Computed values

PET-OMat-S (machine-learned potential) gives PdSrZn₄ (space group P-6m2, hexagonal) a VRH shear modulus G of 28.48 GPa, a Young's modulus E in the Hill approximation of 74.48 GPa, a C11 of 95.46 GPa, a C12 of 45.78 GPa, a C13 of 44.80 GPa and a C33 of 122.1 GPa.
DFT (r2SCAN) gives AuPdZn (space group I4mm, tetragonal) (biaxial ε∥ = +1.5%, (001) plane) a density of electronic states g(E) within roughly 0.2 eV on either side of the Fermi level of 0.305 states/eV per atom, a mean Fermi speed of 8.708 10⁵ m/s, an E_strain of -0.165 meV atom⁻¹ and a mean in-plane normal stress in the tension-positive convention of -0.141 GPa.
HSE12 predicts that CaCu₂Ti (space group P4/mmm, tetragonal) has a magnetic moment per atom of 0.23 μB per atom.
PET-OMat-S (machine-learned potential) gives AsGaInN (space group Pm, monoclinic) a formation energy of 0.04 eV per atom.
DFT (LDA) predicts that Bi₂CaMn₂ (space group P-3m1, trigonal) (remark: not the ground state) has a magnetic moment per atom of 1.80 μB per atom.
PET-OMAD-S (machine-learned potential) predicts that CuPSr (space group P-6m2, hexagonal) (remark: without LO-TO splitting) has an ω_max(Γ) of 275 cm-1.
PET-MAD-S 1.6 (machine-learned potential) predicts that YRh2NiB (space group P4/mmm) (-2% uniaxial strain along [100]) has a lowest Γ-point phonon frequency excluding acoustic modes (imaginary reported as negative) of 49.65 cm-1.
DFT-PBEsol gives α-AgGaO2 (space group R-3m) a computed smallest direct gap of 1.839 eV. Experimentally, AgGaO2 (Pna21) has a band gap of 2.19 eV (powder).
PBEsol+DMFT predicts that HfTiN2 (space group Pmma) has a largest screened d-shell local moment in the paramagnetic phase of 0.088 μB, a maximum instantaneous local moment of a d shell of 1.444 μB and a mass enhancement m*/m of 1.138.
PET-MAD-S 1.6 (machine-learned potential) gives CGe₃Si₆ (space group Cm, monoclinic) a formation energy of 0.20 eV per atom.
DFT (r2SCAN) predicts that ordered Ba₀.₅Ca₀.₅AgTeF (space group P4mm, tetragonal) (constrained to the BaSrAg₂Te₂F₂ lattice) has a lowest Γ-point phonon frequency excluding acoustic modes (imaginary reported as negative) of 38.94 cm-1, a ⟨ε∞⟩ of 5.898 and an orientationally averaged refractive index in the long-wavelength limit of 2.429.
LDA (VWN) predicts that ordered Sn₀.₁Ge₀.₃Si₀.₆ (space group I-4m2, tetragonal) (remark: doubtful: the gap is so narrow that the bands may be inverted) has an orientationally averaged effective hole mass (harmonic average) of 0.146 mₑ.
LDA (VWN) gives MoPd4 (space group I4/m) (+2% biaxial strain in the (001) plane) a density of electronic states g(E) within roughly 0.2 eV on either side of the Fermi level of 0.815 states/eV per atom.
DFT-PBEsol gives CN₄Ta₂V₃ (space group P3m1, trigonal) a mean atomic volume of 9.5 Å³/atom.
Stillinger-Weber (force field) predicts that ordered Hg₀.₆Zn₀.₄Te (space group I-4m2, tetragonal) (uniaxial strain ∥ [001]: -2.4%) has an E_strain of 2.045 meV atom⁻¹ and a uniaxial stress (tension positive) of -0.855 GPa.
DFT (LDA) predicts that AgBaBiSe₃ (space group P2₁/m, monoclinic) has a conduction-band effective mass of 0.27 mₑ.